Calculated properties

Co5 Ge1 (Cmmm, no. 65) was studied in r2SCAN+DMFT at 600 K with a fixed double counting, paramagnetic, where its DMFT-calculated electronic gap of the paramagnet equals 0.0 eV, its largest DMFT instantaneous on-site magnetic moment (z component) equals 1.51 μB and its maximum single-axis long-lived local moment of the paramagnetic phase from DMFT equals 0.48 μB.
Pb4Se3S (P4/mmm) was studied in hybrid DFT (HSE06), where its computed band gap E$_{g}$ equals 0.68 eV.
Within hybrid DFT (HSE06), silver chromium diselenide (R3m, no. 160) is found to have a computed band gap E$_{g}$ of 1.24 eV. As measured, it has a band gap of 0.5 eV (ordered layered phase, single crystal, optical conductivity from reflectivity).
honeycomb-ordered Na$_{3}$Ni$_{2}$SbO$_{6}$ was studied in r2SCAN+DMFT at 600 K, where its fraction of states at the poorer edge of the gap from a single magnetic species in dynamical mean-field theory equals 0.00 %.
dilithium telluride (P6$_{3}$/mmc, no. 194) was studied in DFT (r2SCAN), where its mean atomic volume equals 21.0 Å^3/atom. Measurements on Li2Te (Fm-3m) find a volume of 22.93 Å³/atom (diffraction).
A (411) slab of cadmium diarsenide (I4$_{1}$22, no. 98) was studied in DFT (r2SCAN), where its E$_{surf}$ equals 0.55 J/m2.
CuV2O6 (P-1) was studied in r2SCAN+DMFT at 600 K, paramagnetic, where its largest DMFT instantaneous on-site magnetic moment (z component) equals 0.93 μB and its maximum single-axis long-lived local moment of the paramagnetic phase from DMFT equals 0.80 μB.
Within r2SCAN+DMFT at 600 K, N6 Pr3 Re2 (I4/mmm, no. 139) (remark: 4f levels left out) is found to have a minimum of the magnetic-ion character at the VBM and at the CBM (DMFT, 0 if gapless or if the gap is set by a wide band) of 0.00 %.
Within r2SCAN+rVV10, Ag2 Ba1 Te2 (Pnma, no. 62) is found to have a mean atomic volume of 29.7 Å^3/atom.
Within DFT (r2SCAN), the (111) surface of SrAlH5 (Pbcm) is found to have an IP of 5.44 eV.
Fe4 Ir1 (I4/m, no. 87) was studied in DFT (r2SCAN), where its magnetic moment per atom equals 2.40 μB/atom.
Cs2 Cu1 F6 (I4/mmm, no. 139) was studied in DFT (r2SCAN), where its critical strain at the ideal tensile strength equals 24 % and its theoretical tensile strength along a cube axis equals 2.69 GPa.
GdVO3 (Pnma) was studied in DFT (r2SCAN), where its density equals 7.40 g/cm³, its signed distance to the hull of all other phases (positive above) equals -64 meV atom⁻¹ and its cohesive energy equals 6.69 eV/atom. Experiment gives it a density of 7.41 g/cm³ (perovskite, from unit-cell volume).
In2 S1 Se2 (R3m, no. 160) was studied in DFT (r2SCAN), where its magnetic moment per atom equals 0.00 μB/atom.
Within hybrid DFT (HSE06), Mg2 S3 Zn1 (Cmc2$_{1}$, no. 36) is found to have a computed smallest direct band-gap energy E$_{g}$,dir of 4.25 eV.
CaTiF5 (C2/c) was studied in r2SCAN+U+rVV10 (remark: the magnetic order is undecided), where its maximum local moment m$_{max}$ equals 0.69 μB, its μ$_{0M}$ equals 0.11 T and its ferromagnetic stabilization energy relative to the lowest competing magnetic order equals 0.0 meV per magnetic atom.